Calculated properties

In experiments on BaAl2O4 (P63), the optical gap is 6.5 eV (roughly, at 10 K, by ultraviolet excitation spectroscopy, on a powder). With HSE06 hybrid DFT, we obtain for barium aluminate (space group I-4) a calculated band gap of 5.86 eV. Calculations on Mg2NiCo2Se5 (space group P-4m2) with r2SCAN meta-GGA yield a largest atomic magnetic moment of 2.29 μ_B, a magnetization of 0.00 T and an energy of the lowest non-ferromagnetic order relative to the ferromagnetic state of -137 meV per magnetic atom. Calculations on Ca9Sb2As4O2 (space group I4/m) with HSE06 hybrid DFT yield a calculated minimum direct energy gap of 1.92 eV. Calculations on MnFeCo2 (space group Fm-3m) (double counting: fixed, kelvin: 600) with PBEsol+DMFT at 600 K with a fixed double counting yield a share of the density of states projected onto magnetic ions at the poorer gap edge in dynamical mean-field theory (0 if there is no gap or a wide band sets it) of 0.0 %. With GGA-PBE, we obtain for Mn5Ir2PtTe2 (space group P4/nmm) a largest atomic magnetic moment of 3.45 μ_B, a magnetization of 0.00 T, a Fermi-level spin polarization magnitude of 0.0 % and an energy of the lowest non-ferromagnetic order relative to the ferromagnetic state of -363 meV per magnetic atom. Calculations on MnTi2Cl6 (space group C2/c) with r²SCAN+U yield a mean atomic volume of 24.3 Å3/atom. Calculations on SrZn(CO3)2 (space group I-42d) with r2SCAN meta-GGA yield a strain ε of the best symmetry-retaining coincidence lattice with Ge(001) of 0.7 %. Calculations on cubic potassium manganese chloride with r²SCAN+U yield a mean atomic volume of 25.4 Å3/atom. Calculations on CsCl-type CoBe with r2SCAN meta-GGA yield a largest atomic magnetic moment of 0.51 μ_B, a magnetization of 0.31 T and a Fermi-level spin polarization magnitude of 64 %. With GGA-PBEsol, we obtain for CsCl-type ScRu a compression modulus of 157 GPa. With r2SCAN meta-GGA, we obtain for Co3Si (space group P63/mmc) a net magnetic moment μ of 0.99 μB per atom. In experiments on SrMnO3 (Pm-3m), the ordered moment is 2.6 μB (cubic, for Mn, 77 K). With r2SCAN meta-GGA, we obtain for SrMnO3 (space group Pm-3m) a largest atomic magnetic moment of 2.39 μ_B, a magnetization of 0.00 T and an energy of the lowest non-ferromagnetic order relative to the ferromagnetic state of -107 meV per magnetic atom. Calculations on BaSr2AlO4F (space group I4/mcm) with r2SCAN meta-GGA yield a net magnetic moment μ of 0.00 μB per atom. Calculations on Li3Co5Fe2Se10 (space group P-4m2) with r2SCAN meta-GGA yield a largest atomic magnetic moment of 3.52 μ_B, a magnetization of 0.00 T, a Fermi-level spin polarization magnitude of 0.0 % and an energy of the lowest non-ferromagnetic order relative to the ferromagnetic state of -229 meV per magnetic atom. With HSE06 hybrid DFT, we obtain for La2Mn2O3Se2 (space group I4/mmm) a mean atomic volume of 18.1 Å3/atom. Experiment gives Co2MnSi (Fm-3m) an ordered moment of 3.6 μB (L21, for Mn) and a saturation magnetisation of 1.27 T (full Heusler). With r2SCAN meta-GGA, we obtain for Heusler Co2MnSi (space group Fm-3m) a largest atomic magnetic moment of 3.08 μ_B, a magnetization of 1.34 T, a Fermi-level spin polarization magnitude of 100 % and an energy of the lowest non-ferromagnetic order relative to the ferromagnetic state of 182 meV per magnetic atom. In experiments on MnAl (phase not stated), the formation enthalpy is -43.4 kJ/mol, or -0.225 eV/atom. With r2SCAN meta-GGA, we obtain for manganese aluminum (space group Pnma) a formation energy of -0.28 eV per atom. Calculations on Zn2Co3Se5 (space group I-4m2) with r2SCAN meta-GGA yield a largest atomic magnetic moment of 2.30 μ_B, a magnetization of 0.00 T and an energy of the lowest non-ferromagnetic order relative to the ferromagnetic state of -158.6 meV per magnetic atom. Calculations on SrCa(OH)4 (space group I41/a) with r2SCAN meta-GGA yield a formation energy of -1.88 eV per atom. Calculations on YZnPO (space group R-3m) with mBJ yield a calculated offset of the smallest direct gap above E_g from the modified Becke–Johnson (mBJ) potential of 0.16 eV. With r2SCAN meta-GGA, we obtain for K6MoPO6F5 (space group P3m1) a strain ε of the best symmetry-retaining coincidence lattice with Si(111) of 0.8 %, a smallest commensurate supercell area on Si(111) with at most 2% strain of 51 Å², an epitaxial strain on Si(111) (best simple symmetry-preserving lattice match) of 0.8 % and a lattice mismatch strain with Si(111) at the best simple match of 0.8 %. With r2SCAN meta-GGA, we obtain for Mn2BeAl (space group Fm-3m) a formation energy of -0.14 eV per atom. Experiment gives LiF (Fm-3m) a formation enthalpy of -145.57 kcal/mol, or -3.1563 eV/atom (298 K). With r2SCAN meta-GGA, we obtain for wurtzite lithium fluoride a formation energy of -3.14 eV per atom. Calculations on K6AlMoO4F7 (space group P3m1) with r2SCAN meta-GGA yield a calculated minimum direct energy gap of 5.31 eV.